Simulation summary

We ran r²SCAN on CdLu2SiO6 in R-3, #148 and found that its computed bandgap energy is 3.81 eV.
When ordered Zr0.5Ti0.5 in P-6m2, #187 (superlattice period 1 + 1) is calculated with HSE12, the computed bandgap energy is 0.00 eV.
We ran r²SCAN on Ga2SbTeSe3 in Cm, #8 and found that its computed bandgap energy is 0.00 eV.
We ran HSE06 on ordered Mg0.25Cd0.25Hg0.5Se in I-42m, #121 (uniaxially strained by +1.6% along [100], zero transverse strain) and found that its computed bandgap energy is 1.03 eV.
We ran PBEsol on Pb5GeTe6 in C2/m, #12 and found that its computed bandgap energy is 0.56 eV.
When In4S2Te3Se in P1 (-2% biaxial strain in the (010) plane) is calculated with HSE06, the computed bandgap energy is 1.83 eV.
We ran HSE03 on ordered Ta0.75Nb0.25AsSe in Pm, #6 and found that its computed bandgap energy is 0.00 eV.
We ran PBEsol+D3 on GaAl2PAs2 in I-4m2, #119 and found that its computed bandgap energy is 1.32 eV.
We ran HISS+SOC on Sr3LaY3O9 in R3 and found that its computed bandgap energy is 5.79 eV.
We ran HISS on HfIn2Zn in I-4m2, #119 and found that its computed bandgap energy is 0.00 eV.
We ran r2SCAN+rVV10 on Zn2Ni3Si in R-3m, #166 and found that its computed bandgap energy is 0.00 eV.
We ran HSE06+D3(BJ) on ordered As2Te2Se0.5S0.5 in P2/m, #10 and found that its computed bandgap energy is 0.74 eV.
We ran BLYP on Sr2CoO2Cl2 in I4/mmm, #139 and found that its computed bandgap energy is 0.00 eV.
When monoclinic Cu2SiS3 ([010], [100] shear strain component = +3.6%) is calculated with PBEsol, the computed bandgap energy is 1.17 eV. Measurements on unstrained Cu2SiS3 (Cc) find a band gap of 2.56 eV (powder).
When Cd5MgS4TeSe in Pm, #6 is calculated with LC-ωPBE, the computed bandgap energy is 6.28 eV.
When rhombohedral beta-CuCNS (+2% axial strain in the [11-20] direction) is calculated with PBEsol0, the computed bandgap energy is 4.08 eV. As measured, CuCNS (β, R3m) has an optical gap of 3.6 eV (p-type, absorption edge at 345 nm, diffuse reflectance).